Calculations on Ba2B6O13H4 in P2_1 with GGA-PBEsol yield an atomic volume of 9.8 Å3/atom. As measured, it has a volume of 9.86 Å³/atom (296 K, diffraction). Calculations on Na3VB6O13 in P212121 with BLYP (remark: it relaxed far from the starting structure) yield an atomic volume of 11.6 Å3/atom. Experiment gives it a volume of 10.77 Å³/atom (273 K, diffraction). With RPBE, we obtain for V2ZnBa2O8 in P2_1/c an atomic volume of 16.8 Å3/atom. Experiment gives it a volume of 15.12 Å³/atom (diffraction). Calculations on α-BeCl2 with LAK yield an atomic volume of 21.8 Å3/atom. Experiment gives BeCl2 (Ibam) a volume of 22.58 Å³/atom (diffraction). With GGA-PBE, we obtain for KB3O5 in P2_1/c an atomic volume of 12.6 Å3/atom. With r²SCAN0, we obtain for Sn2RbBr5 in I4/mcm an atomic volume of 33.7 Å3/atom. With OFR2, we obtain for SnGa4S7 in Pc an atomic volume of 23.0 Å3/atom. Experiment gives it a volume of 22.91 Å³/atom (293 K, diffraction). With vdW-DF2, we obtain for GdIr2 in Fd-3m an atomic volume of 19.9 Å3/atom. Measurements on it find a volume of 17.93 Å³/atom (diffraction). With r²SCAN, we obtain for Ho2Ba3P4S16 in Pbcn an atomic volume of 25.2 Å3/atom. As measured, it has a volume of 24.58 Å³/atom (293 K, diffraction). With LAK, we obtain for C14 Fe2Sc an atomic volume of 15.9 Å3/atom. In experiments on Fe2Sc (Fd-3m), the volume is 14.53 Å³/atom (diffraction). Calculations on C15 Co2Zr in Fd-3m with r²SCAN yield an atomic volume of 14.0 Å3/atom. As measured, it has a volume of 13.89 Å³/atom (diffraction). Calculations on gamma-Ni31Si12 with r²SCAN+D4 yield an atomic volume of 10.6 Å3/atom. In experiments on it, the volume is 11.01 Å³/atom (diffraction). Calculations on NaCl-type GdAs with HSEsol yield an atomic volume of 24.8 Å3/atom. Measurements on it find a volume of 25.08 Å³/atom (diffraction). Calculations on fluorite-type SrCl2 in Fm-3m with LDA yield an atomic volume of 26.2 Å3/atom. In the lab, it shows a volume of 28.23 Å³/atom (diffraction). Calculations on Cr2HgS4 in Fd-3m with r²SCANh yield an atomic volume of 19.4 Å3/atom. With GGA-PBE, we obtain for In2BP3O12 in P6_3/m an atomic volume of 13.1 Å3/atom. Measurements on it find a volume of 12.42 Å³/atom (293 K, diffraction). Calculations on K2O2 in Cmce with revTPSS yield an atomic volume of 19.2 Å3/atom. In the lab, it shows a volume of 19.10 Å³/atom (diffraction). With MACE-MPA-0 (a learned potential that was trained on PBE), at its own relaxed structure and not DFT's, we obtain for orthorhombic Cr3C2 an atomic volume of 8.6 Å3/atom. Measurements on it find a volume of 8.98 Å³/atom (diffraction). Calculations on alpha-Zn2SiO4 with revPBE+D3 yield an atomic volume of 12.7 Å3/atom. Experiment gives it a volume of 12.52 Å³/atom (diffraction). With GGA-PBEsol, we obtain for Er-211 (CuEr2BaO5) an atomic volume of 13.1 Å3/atom. As measured, it has a volume of 13.40 Å³/atom (diffraction). Calculations on ThOS in P4/nmm with vdW-DF2 yield an atomic volume of 19.2 Å3/atom. In the lab, ThOS (P4/nmm) shows a volume of 17.62 Å³/atom (100 K, diffraction). Calculations on Ba2YTaO6 in Fm-3m with HSE yield an atomic volume of 15.0 Å3/atom. With r²SCAN, we obtain for In3Lu5 in P6_3/mcm an atomic volume of 26.8 Å3/atom. Calculations on K2PdSe10 in Pbam with PBE0 yield an atomic volume of 31.2 Å3/atom.